Calculated properties

PET-MAD-S 1.6 (machine-learned potential) run on CHf₂Se MAX phase finished: c44 = 134.5 GPa, polycrystalline Poisson's ratio ν (Hill average) = 0.190, longitudinal sound speed in the polycrystalline material = 5.169 km/s, shear sound speed (polycrystalline) = 3.199 km/s, Debye temperature ΘD from the average sound velocity = 418.8 K
SevenNet-0 (machine-learned potential) run on Ir₇Ni [#225] finished: B0 = 333 GPa
GW (G₀W₀@HSE06) run on chalcopyrite silver gallium sulfide [#122], -0.8% (100) biaxial strain finished: theoretical direct gap Eg,dir = 2.591 eV [measured: unstrained AgGaS2 (I-42d): band gap = 2.73 eV]
HSE06 hybrid DFT run on AuGaHg₂S₄ [#121] finished: formation enthalpy = -0.32 eV per atom
r2SCAN meta-GGA run on AuCa₂ClO₂ [#166], +1% (0001) biaxial strain (remark: doubtful) finished: mh* (harmonic average over directions) = 7.295 m_0
PET-OMat-S (machine-learned potential) run on Mo2CrRuN4 [P3m1], P3m1 order with 9% unlike pairs finished: V/N = 9.8 Å³/atom
GGA-PBEsol run on Eu2AgAuAs2 [P-6m2], +2% uniaxial strain along [1-100] finished: magnetization M = 2.33 Bohr magnetons per atom
GGA-PBEsol run on beta-Ga2O3 [C2/m] finished: V/N = 10.6 Å³/atom [measured: volume = 10.44 Å³/atom (273 K, diffraction)]